Computed values

Cr1 Ir4(001) surface (space group I4/m), slab thickness = 9.4 Å | DFT-PBEsol | work function 5.3 eV
Ge1 Ir1 La1(001) surface (space group P213), slab thickness = 9.7 Å | vdW-DF2 (remark: doubtful: it includes the strain energy of another functional's geometry) | surface energy 1.1 J/m2
TaSiP (space group P4/nmm), (100) surface, 6.8 Å film | r²SCAN+SOC | density of states within about 0.2 eV of the Fermi level 0.436 states/eV per atom
Nb4C2SiGe (space group P-6m2), P substituting for C, 1 in 8 | DFT (r2SCAN) | substitution energy 0.7 eV
Cu1 Pd1 Sn4 (space group Fmmm) | DFT (r2SCAN) | density of states within about 0.4 eV of the Fermi level 0.395 states/eV per atom
Fe3 Mn1 Ni1 Pd1 (space group Pm), Co_{Pd} center, 1 in every 6 substituted | r²SCAN+rVV10 (remark: doubtful: it includes the strain energy of another functional's geometry) | substitution energy 0.3 eV
Ca2 H1 N1 (space group R-3m) | hybrid DFT (HSE06) | volume 16 Å³/atom; vs experiment: Ca2 H1 N1 (Fd-3m): volume = 16.28 Å³/atom (293 K, diffraction)
Pd4 Pt1 Se8 (space group R-3m) | MACE-MPA-0 (machine-learned potential) | elastic constant C44 8.29 GPa | Poisson's ratio (Hill average) 0.395